Formula; Space group; Theory; Result; measured
CmSi3N5; P212121; r2SCAN shifted to the HSE06 gap; "long-wavelength limit of the optical refractive index n_∞ 2.14; optical permittivity ε_opt 4.57; optical constant n at 589 nm 2.18; Δn (long-wavelength limit) 0.011; Δn at 589 nm 0.011; Abbe number 39"; -
ZnSb; P21/c; r2SCAN+rVV10 shifted to the HSE06 gap; "long-wavelength limit of the optical refractive index n_∞ 4.64; optical permittivity ε_opt 21.6; optical constant n at 589 nm 4.89; Δn (long-wavelength limit) 0.983; Δn at 589 nm 1.682; lowest photon energy with direct absorption coefficient α_dir ≥ 1 μm⁻¹ 0.55 eV"; ZnSb (Pbca): refractive index = 4.51 (single crystal, along a, polarised mid-infrared interference fringes)
TiCoBi; F-43m; r2SCAN shifted to the HSE06 gap; "long-wavelength limit of the optical refractive index n_∞ 4.29; optical permittivity ε_opt 18.4; optical constant n at 589 nm 6.69; lowest photon energy with direct absorption coefficient α_dir ≥ 1 μm⁻¹ 2.17 eV; calculated absorption onset relative to the band gap 1.02 eV; lowest photon energy with direct absorption coefficient α_dir ≥ 10 μm⁻¹ 2.18 eV"; -
InPSe₂S₂; C2; r2SCAN+rVV10 shifted to the HSE06 gap; "long-wavelength limit of the optical refractive index n_∞ 2.48; optical permittivity ε_opt 6.15; optical constant n at 589 nm 2.65; Δn (long-wavelength limit) 0.099; Δn at 589 nm 0.092; Abbe number 11"; -
C₁₂H₁₈Au₂CuN₆; P2₁; r2SCAN+rVV10 shifted to the HSE06 gap; "long-wavelength limit of the optical refractive index n_∞ 1.75; optical permittivity ε_opt 3.05; optical constant n at 589 nm 1.78; Δn (long-wavelength limit) 0.120; Δn at 589 nm 0.128; Abbe number 26"; -
LaMg₂TaN₄; Pmn2₁; r2SCAN shifted to the HSE06 gap; "long-wavelength limit of the optical refractive index n_∞ 2.31; optical permittivity ε_opt 5.33; optical constant n at 589 nm 2.40; Δn (long-wavelength limit) 0.073; Δn at 589 nm 0.082; Abbe number 21"; -
tellurium disulfide; C2; r2SCAN+rVV10 shifted to the HSE06 gap; "long-wavelength limit of the optical refractive index n_∞ 2.97; optical permittivity ε_opt 8.80; optical constant n at 589 nm 3.52; Δn (long-wavelength limit) 0.753; Δn at 589 nm 0.992; lowest photon energy with direct absorption coefficient α_dir ≥ 1 μm⁻¹ 2.23 eV"; -
Cs₂LiAsS₄; Cmc2₁; r2SCAN+rVV10 shifted to the HSE06 gap; "long-wavelength limit of the optical refractive index n_∞ 1.99; optical permittivity ε_opt 3.97; optical constant n at 589 nm 2.07; Δn (long-wavelength limit) 0.054; Δn at 589 nm 0.085; Abbe number 16"; -
C12H16ClN5O2S; P-1; r2SCAN+rVV10 shifted to the HSE06 gap; "long-wavelength limit of the optical refractive index n_∞ 1.79; optical permittivity ε_opt 3.20; optical constant n at 589 nm 1.86; Δn (long-wavelength limit) 0.427; Δn at 589 nm 0.542; Abbe number 13"; -
KBr·H2O; Pmma; r2SCAN+rVV10 shifted to the HSE06 gap; "long-wavelength limit of the optical refractive index n_∞ 1.53; optical permittivity ε_opt 2.34; optical constant n at 589 nm 1.55; Δn (long-wavelength limit) 0.045; Δn at 589 nm 0.046; Abbe number 43"; -
Co₃F₈·2H₂O; P-1; r2SCAN+U shifted to the HSE06 gap; "long-wavelength limit of the optical refractive index n_∞ 1.66; optical permittivity ε_opt 2.75; optical constant n at 589 nm 1.79; Δn (long-wavelength limit) 0.099; Δn at 589 nm 0.292; lowest photon energy with direct absorption coefficient α_dir ≥ 1 μm⁻¹ 1.96 eV"; -
Ca10(AsO4)6S; P-3; r2SCAN shifted to the HSE06 gap; "long-wavelength limit of the optical refractive index n_∞ 1.78; optical permittivity ε_opt 3.16; optical constant n at 589 nm 1.80; Δn (long-wavelength limit) 0.003; Δn at 589 nm 0.003; Abbe number 44"; -
KTcH₂Br₈; P-1; r2SCAN+rVV10 shifted to the HSE06 gap; "long-wavelength limit of the optical refractive index n_∞ 2.09; optical permittivity ε_opt 4.35; optical constant n at 589 nm 2.31; Δn (long-wavelength limit) 0.360; Δn at 589 nm 0.651; lowest photon energy with direct absorption coefficient α_dir ≥ 1 μm⁻¹ 1.40 eV"; -